Benchmark for C10H22N4O8 (P1)

Volume. Calculations give 8 Å³/atom with r2SCAN+rVV10. In the lab it is 8.71 Å³/atom (293 K, diffraction).